When ordered Cd0.4Hg0.4Zn0.2Se (space group Cm) is calculated with Stillinger-Weber (force field), the volume is 26.8 Å³/atom.
We ran DFT (PBEsol) on NbRu2Al (space group Fm-3m) (-0.8% uniaxial strain parallel to [001]) and found that its volume is 14.3 Å³/atom. As measured, unstrained NbRu2Al (Fm-3m) has a volume of 14.43 Å³/atom (diffraction).